compound; space group; case; theory; remark; result; experimental value
Cu4SeSO10; Cm; -; DFT-PBE; -; heat of formation -0.72 eV atom⁻¹; -
hafnium zirconium niobium nitride (HfZr2NbN4); P-6m2, hexagonal; (11-20) slab, 4.6 Å thick; MACE-MPA-0 (machine-learned potential); -; specific surface energy 2.25 J/m²; -
STeW; R3m, rhombohedral; freestanding sheet, 1L; DFT (LDA); doubtful; E_vac − E_CBM 4.64 eV; -
intermetallic PtAu(110); P4/mmm, tetragonal; 12.1 Å thick; DFT-PBE; doubtful: the k-mesh, or the interpolation on it, may be too coarse; DOS near EF (about ±0.2 eV) 0.922 states/eV per atom; -
tungsten molybdenum silicide (W2MoSi6); C222, orthorhombic; (001) slab, 19.8 Å thick; PET-OMat-S (machine-learned potential); -; specific surface energy 1.64 J/m²; -
intermetallic TiMo; Cmmm, orthorhombic; -; DFT-PBE; -; "a-axis lattice constant 3.174 Å; lattice constant b 4.668 Å; unit-cell edge length c 4.303 Å; mass per unit volume 7.490 g cm⁻³; mean nearest-neighbor separation 2.674 Å; minimum interatomic distance 2.674 Å"; -
BCTi2(100); P2_1/m, monoclinic; 8.7 Å thick; DFT-PBEsol; -; E_vac − EF 3.20 eV; -
rhombohedral tungsten disulfide; -; freestanding sheet, 2 layers thick; DFT (LDA); doubtful; E_vac − E_CBM 4.15 eV; -
BaSrTi2O6 (BST50); P4mm, tetragonal; neutral titanium vacancy (6-fold site), vs. pure elements, 40 atoms/cell; LAK; doubtful: it includes the strain energy of another functional's geometry; ΔEf 15.65 eV; -
potassium rubidium manganese fluoride (KRbMn2F6); Fm-3m, cubic; -; DFT-PBE; not the ground state; heat of formation -2.58 eV atom⁻¹; -
AsNiP(010); Pca2_1, orthorhombic; 11.1 Å thick; DFT-PBEsol; -; E_vac − EF 4.71 eV; -
molybdenum tungsten silicide (MoWSi4); P4/nmm, tetragonal; -; PET-MAD-S 1.6 (machine-learned potential); -; bulk modulus K 196 GPa; -
magnesium zinc selenide (MgZn2Se3); P3m1, trigonal; (11-20) slab, 6.1 Å thick; DFT-r2SCAN; -; "mean nearest-neighbor separation 2.422 Å; vertical distance between the film's topmost and bottommost nuclei 4.472 Å; minimum interatomic distance 2.376 Å"; -
silver gallium bromide (AgGaBr4); Cmcm, orthorhombic; -; PBE+D3(BJ); -; electron effective mass m* 0.45 m_e; -
Al5In3O12; P1; -; rSCAN; doubtful: it includes the strain energy of another functional's geometry; In2O3–Al2O3 mixing energy (Pbcn endmembers as reference) 24.79 meV atom⁻¹; -
La4N2Se3(100); Pnnm, orthorhombic; 10.8 Å thick; MACE-MPA-0 (machine-learned potential); -; specific surface energy 0.79 J/m²; -
rock-salt ytterbium monoselenide; Fm-3m, cubic; -; PW91; -; calculated VBM–CBM gap 0.00 eV; band gap = 1.35 eV (lower end of a quoted experimental range)
intermetallic AuBe(001); P2_13, cubic; 4.7 Å thick; r²SCAN+D3(BJ)-ATM; -; specific surface energy 1.24 J/m²; -
D019 Ni3Sn(0001); -; 4.2 Å thick; DFT-PBE; -; DOS near EF (about ±0.2 eV) 1.406 states/eV per atom; -
intermetallic Fe2Ni2AuCu; Pm, monoclinic; neutral gold vacancy, vs. pure elements, 36 atoms/cell; DFT-PBE; -; ΔEf 0.83 eV; -
alpha-Ga2O3; R-3c; -; DFT-PBEsol; -; "average ε∞ 4.372; n∞ (orientational average) 2.091; ne − no -0.030"; "electronic permittivity = 3.69 (α, corundum); Ga2O3 (R-3c): refractive index = 2.01 (film, 269 nm, at 633 nm, spectroscopic ellipsometry)"
InGa3Al2As2Sb4; C2; -; DFT-r2SCAN; -; "average distance from In to its 6 nearest neighbors 2.993 Å; average distance from Ga to its 6 nearest neighbors 2.896 Å"; -
strontium calcium aluminum oxide (Sr2Ca2Al6O13); Fmm2, orthorhombic; -; PW91; doubtful: it includes the strain energy of another functional's geometry; heat of formation -3.05 eV atom⁻¹; -
GePtSb2Te5; P3m1, trigonal; neutral germanium vacancy, cell size N_atoms = 36; rev-vdW-DF2; -; "mean radial displacement of the defect's first coordination shell (positive outward) -0.039 Å; largest displacement magnitude among host-lattice atoms 0.396 Å"; -